{"formula": "tetragonal InCo8", "sg": "I4/mmm", "xc": "r2SCAN", "remark": "without LO-TO splitting", "top zone-centre optical mode [cm^-1]": 288}
{"formula": "orthorhombic W2C (tungsten hemicarbide)", "sg": "Pbcn", "case": "P_{C} center, 25% P doping", "xc": "r2SCAN", "density of states N(E) averaged over approximately EF ± 0.4 eV [states/eV per atom]": 0.481}
{"formula": "Au2CaSi2", "case": "film, in (100) orientation,, approximately 11 Å thick, with Ag on the outermost Au sites", "xc": "OFR2", "work function φ [eV]": 4.20}
{"formula": "Ca2VO4", "case": "(010) film, about 14 Å thick (on the ordered crystal's own axes), with Pb for the outermost Ca", "xc": "HSE12s", "maximum spin magnetic moment on a single atom [μB]": 0.868}
{"formula": "monoclinic Mo2Zr2SiGe", "sg": "P21/m", "xc": "HSE06", "density of states N(E) averaged over approximately EF ± 0.4 eV [states/eV per atom]": 0.349}
{"formula": "SnTiS3Se", "case": "V_{S}^{×} center (site 4 of 6) in a sheet, periodic cell with 36 atoms", "xc": "r2SCAN+rVV10", "remark": "doubtful", "valence band maximum below the vacuum level [eV]": 5.75}
{"formula": "Ba2SbSnP", "sg": "P21/m", "case": "(010) surface, 9.2 Å film", "xc": "HSEsol", "valence band maximum below the vacuum level [eV]": 3.82}
{"formula": "orthorhombic Co2La5Ge", "sg": "Fmmm", "case": "Ge_{Co}^{×} center, 32 atoms per supercell, pure elements as reference", "xc": "BEEF-vdW", "remark": "doubtful: it includes the strain energy of another functional's geometry", "formation enthalpy [eV]": -1.09}
{"formula": "Cs2ZnSnTe4", "sg": "I-42m", "xc": "PET-MAD-S 1.6 (machine-learned potential)", "remark": "without LO-TO splitting", "top zone-centre optical mode [cm^-1]": 197}
{"formula": "alpha-V2O5", "sg": "Pmmn", "case": "Cu substituting for V, 1 in 8", "xc": "HSE06", "remark": "doubtful: the run may have ended in a false, metastable or unconverged electronic or spin state", "theoretical widest band gap in the vicinity of the Fermi level [eV]": 0.776, "theoretical highest occupied to lowest unoccupied eigenvalue gap [eV]": 0.000, "maximum spin magnetic moment on a single atom [μB]": 1.291, "measured": "undoped V2O5 (Pmmn): band gap 2.4 eV"}
{"formula": "hexagonal SnY2N", "sg": "P63/mmc", "xc": "r2SCAN", "lattice parameter along the a axis [angstrom]": 3.547, "c [angstrom]": 15.27, "crystallographic density Dx [g/cm^3]": 6.199, "average distance from each atom to its closest neighbor [angstrom]": 2.633, "smallest interatomic separation [angstrom]": 2.433}
{"formula": "hexagonal Al2Rh", "sg": "P-62m", "case": "(10-10) slab, film 18.4 angstroms in thickness", "xc": "r2SCAN", "density of states N(E) averaged over approximately EF ± 0.2 eV [states/eV per atom]": 0.349}
{"formula": "trigonal NiPd2Te6", "sg": "P-31m", "case": "V_{Te}^{×} center, periodic cell with 27 atoms", "xc": "LDA", "density of states N(E) averaged over approximately EF ± 0.4 eV [states/eV per atom]": 0.540}
{"formula": "hexagonal NbHf5N6", "sg": "P-6m2", "case": "O_{N} center (site 3 of 3), 1 out of 24", "xc": "PBEsol", "density of states N(E) averaged over approximately EF ± 0.4 eV [states/eV per atom]": 0.280}
{"formula": "trigonal Sc3AsS2", "sg": "P-3m1", "case": "P_{As} center, 1 out of 4", "xc": "r2SCAN", "density of states N(E) averaged over approximately EF ± 0.4 eV [states/eV per atom]": 0.437}
{"formula": "orthorhombic Ga7P3As4", "sg": "Imm2", "case": "Be_{Ga} center (site 4 of 7), 1 out of 14", "xc": "r2SCAN", "lattice parameter along the a axis [angstrom]": 3.919, "lattice parameter b [angstrom]": 3.914, "c [angstrom]": 38.73, "mean dopant-site bond length (CN = 4) [angstrom]": 2.245, "volumetric strain based on volume per atom [%]": -1.952}
{"formula": "hexagonal V2Ti", "sg": "P63/mmc", "xc": "PBEsol", "remark": "without LO-TO splitting", "top zone-centre optical mode [cm^-1]": 327}
{"formula": "monoclinic Sn2Ge3Se4Te", "sg": "Cm", "case": "(010) slab, film 4.1 angstroms in thickness", "xc": "HISS+SOC", "theoretical band gap [eV]": 1.59}
{"formula": "monoclinic Sn6NiPd3", "sg": "P21/c", "case": "V_{Sn}^{×} center (next to 1 Ni, 4 Pd and 4 Sn), periodic cell with 40 atoms", "xc": "PBEsol", "density of states N(E) averaged over approximately EF ± 0.4 eV [states/eV per atom]": 0.446}
{"formula": "Au8In", "sg": "C2/m", "case": "(100) surface, 8.6 Å film", "xc": "HSE12s", "work function φ [eV]": 4.91}
{"formula": "In2Te3", "sg": "P1", "case": "sheet, 2 layers", "xc": "rVV10", "average distance from each atom to its closest neighbor [angstrom]": 2.865, "thickness d from the bottommost to the topmost atom [angstrom]": 17.58, "average spacing between adjacent layers [angstrom]": 10.29}
{"formula": "monoclinic SnAgAu4", "sg": "C2/m", "case": "(010) slab, film 13.2 angstroms in thickness", "xc": "r2SCAN", "remark": "doubtful", "density of states N(E) averaged over approximately EF ± 0.2 eV [states/eV per atom]": 0.231}
{"formula": "cubic AlFe2Si", "sg": "Pm-3m", "xc": "TM", "density of states N(E) averaged over approximately EF ± 0.4 eV [states/eV per atom]": 0.848}
{"formula": "tetragonal W2VSi6", "sg": "I4/mmm", "xc": "PET-MAD-S 1.6 (machine-learned potential)", "VRH shear modulus G [GPa]": 182.4, "E_VRH [GPa]": 420.5, "c11 [GPa]": 372.7, "c12 [GPa]": 134.7, "c13 [GPa]": 78.58, "c33 [GPa]": 490.8}
{"formula": "tetragonal Ga4Mn5V", "sg": "P4/mmm", "case": "(101) slab, film 11.1 angstroms in thickness", "xc": "WC", "remark": "doubtful", "total magnetic moment per atom [Bohr magnetons per atom]": 1.04}
{"formula": "tetragonal Pt5Co", "sg": "P4/mmm", "xc": "r2SCAN", "theoretical band gap [eV]": 0.00}
{"formula": "Sr2CaI6", "case": "Te substituting for I (next to 2 Ca and 1 Sr) in a sheet, 1 in 18", "xc": "PBEsol", "valence band maximum below the vacuum level [eV]": 5.95}
{"formula": "rhombohedral Al4ZnAs4Se", "sg": "R3m", "case": "(11-20) slab, film 8.0 angstroms in thickness", "xc": "LDA", "valence band maximum below the vacuum level [eV]": 5.60}
{"formula": "antiperovskite Co3MgC", "xc": "LDA", "density of states N(E) averaged over approximately EF ± 0.4 eV [states/eV per atom]": 1.077, "spin polarization around the Fermi energy [%]": -23.63, "maximum spin magnetic moment on a single atom [μB]": 0.308}
{"formula": "monoclinic Al2CuNi", "sg": "Cm", "xc": "SOGGA", "density of states N(E) averaged over approximately EF ± 0.4 eV [states/eV per atom]": 0.537}
{"formula": "Ta5V2C7", "sg": "R-3m", "case": "W substituting for Ta (site 3 of 3), 20% W", "xc": "rev-vdW-DF2", "density of states N(E) averaged over approximately EF ± 0.4 eV [states/eV per atom]": 0.439}
{"formula": "monoclinic Ag3O4 (trisilver tetroxide)", "sg": "P21/c", "xc": "PBEsol", "V/N [Å^3/atom]": 12.9, "measured": "volume 12.84 Å³/atom (diffraction)"}